{"formula": "orthorhombic Sr2CaTi3O9", "sg": "Cmmm, #65", "xc": "rigid-ion Morse (force field)", "average volume per atom [Å3/atom]": 12}
{"formula": "hexagonal gallium arsenide (GaAs)", "sg": "P6_3mc, #186", "case": "using the InAs cell parameters", "xc": "GFN1-xTB (tight binding)", "Hill shear modulus [GPa]": 23.21, "VRH Young's modulus [GPa]": 53.53, "second-order elastic constant C11 [GPa]": 58.59, "second-order elastic constant C12 [GPa]": 11.61, "second-order elastic constant C13 [GPa]": 7.06, "second-order elastic constant C33 [GPa]": 62.84, "expt.": "unstrained GaAs (F-43m): shear modulus = 46.6 GPa; unstrained GaAs (zincblende, F-43m): Young's modulus = 120 GPa"}
{"formula": "orthorhombic Ag5BiS4Cl2", "sg": "Amm2, #38", "xc": "GGA-PBEsol", "average volume per atom [Å3/atom]": 22}
{"formula": "monoclinic CdMg2ZnS3Se", "sg": "Cm, #8", "case": "under biaxial strain of +2.4% in the (001) plane", "xc": "GGA-PBEsol", "directionally averaged hole effective mass (harmonic mean) [m_0]": 0.457, "E(ε) − E(0) [meV/atom]": 4.180, "mean in-plane stress σ∥ (positive = tensile) [GPa]": 1.236}
{"formula": "tetragonal Ba2ZrHfO6", "sg": "P4/mmm, #123", "case": "initial structure: P4mm", "xc": "vdW-DF-cx", "calculated bandgap [eV]": 3.2}
{"formula": "monoclinic Sr5Zr3Si8", "sg": "C2, #5", "xc": "vdW-DF-cx", "remark": "doubtful: it includes the strain energy of another functional's geometry", "E_f [eV atom⁻¹]": -0.5}
{"formula": "orthorhombic ZrSn2GeO8", "sg": "Cmm2, #35", "xc": "GGA-PBE", "E_f [eV atom⁻¹]": -2.1}
{"formula": "NaCl-type yttrium monotelluride", "xc": "LAK", "E_f [eV atom⁻¹]": -1.3}
{"formula": "CaPbSn2O6", "sg": "Pmm2", "case": "on the lattice of CaPbZr2O6", "xc": "mBJ", "electron effective mass [m_0]": 0.30}
{"formula": "trigonal Zn2AsBr", "sg": "P3m1, #156", "case": "under biaxial strain of -1.5% in the (11-20) plane", "xc": "DFT-LDA", "E(ε) − E(0) [meV/atom]": 1.956, "mean in-plane stress σ∥ (positive = tensile) [GPa]": -0.860}
{"formula": "GaS", "sg": "P63mc", "xc": "PBE+D3(BJ)", "electron effective mass [m_0]": 0.49}
{"formula": "orthorhombic MoAg", "sg": "Pmma, #51", "xc": "PET-OMAD-S (machine-learned potential)", "E_f [eV atom⁻¹]": 0.5}
{"formula": "trigonal SnGeSe4", "sg": "P-3m1, #164", "xc": "PBE+D3(BJ)", "E_f [eV atom⁻¹]": -0.2}
{"formula": "cubic barium chloride", "xc": "r²SCAN", "Hill shear modulus [GPa]": 12.69, "VRH Young's modulus [GPa]": 33.71, "second-order elastic constant C11 [GPa]": 55.68, "second-order elastic constant C12 [GPa]": 21.27, "second-order elastic constant C44 [GPa]": 10.33}
{"formula": "rutile-type magnesium fluoride", "case": "under biaxial strain of -2% in the (001) plane", "xc": "GGA-PBE", "remark": "without LO-TO splitting", "top zone-centre optical mode [cm-1]": 520, "expt.": "unstrained MgF2 (P42/mnm): highest zone-centre phonon = 515 cm⁻¹ (polarized Raman scattering at room temperature)"}
{"formula": "orthorhombic manganese telluride (MnTe)", "sg": "Cmcm, #63", "case": "ε_[010] = +2.4%, uniaxial", "xc": "GGA-PBEsol", "a-axis lattice constant [Å]": 3.857, "b lattice parameter [Å]": 7.568, "length of lattice vector c [Å]": 5.691, "calculated density [g cm⁻³]": 7.298, "avg. NN distance rNN [Å]": 2.728, "minimum first-shell distance around Te [Å]": 2.728, "expt.": "unstrained MnTe (α, NiAs type, P63/mmc): density = 6.062 g/cm³ (298 K, X-ray unit cell volume)"}
{"formula": "hexagonal Co6TiSiGe5", "sg": "P6mm, #183", "case": "at 5 GPa", "xc": "GGA-PBEsol", "average volume per atom [Å3/atom]": 12}
{"formula": "rhombohedral LiSbS2", "sg": "R-3m, #166", "case": "ε_[11-20] = -1%, uniaxial", "xc": "PBE0@PBE", "calculated bandgap [eV]": 2.0}
{"formula": "WC-type molybdenum mononitride", "sg": "P-6m2, #187", "case": "under biaxial strain of +1.6% in the (0001) plane", "xc": "r²SCAN", "average volume per atom [Å3/atom]": 10, "expt.": "unstrained MoN (P63mc): volume = 10.01 Å³/atom (diffraction)"}
{"formula": "Hf3TiS8", "case": "free-standing 2D crystal, -1% equibiaxial in-plane strain", "xc": "MACE-MPA-0+D3(BJ) (machine-learned potential)", "remark": "without LO-TO splitting", "top zone-centre optical mode [cm-1]": 352}
{"formula": "alpha-cristobalite germanium dioxide", "xc": "SCAN", "directionally averaged hole effective mass (harmonic mean) [m_0]": 2.598}
{"formula": "trigonal VWSSe3", "sg": "P3m1, #156", "xc": "PBE+D3(BJ)", "DOS within ~0.2 eV of EF [states/eV per atom]": 0.229, "spin polarisation in the vicinity of the Fermi level [%]": -21.94, "largest local magnetic moment (spin contribution) [Bohr magnetons]": 0.827}
{"formula": "SnZnO2", "sg": "P4mm", "xc": "SevenNet-0+D3(BJ) (machine-learned potential)", "remark": "doubtful: it relaxed to a cell whose proportions differ from the given one's by over 8%; without LO-TO splitting", "top zone-centre optical mode [cm-1]": 472}
{"formula": "triclinic MnAs4", "sg": "P-1, #2", "xc": "PET-OMat-S (machine-learned potential)", "bulk modulus [GPa]": 90}